Compound & Space group & Method & Result & measured \\
\hline
tetragonal Sc2GaN3 & I4/mmm, #139 & PBEsol & lowest zone-center optical phonon frequency (negative if imaginary) 53.28 cm⁻¹ & - \\
cubic YPd2Sn & Fm-3m, #225 & r2SCAN & mass density 9.075 g/cm3; average nearest-neighbor distance ⟨d_NN⟩ 2.923 angstrom; cell parameter a 6.752 angstrom; average of the 8 shortest interatomic distances from the Y site 2.923 angstrom & a = 6.716 Å (polycrystal, powder X-ray diffraction) \\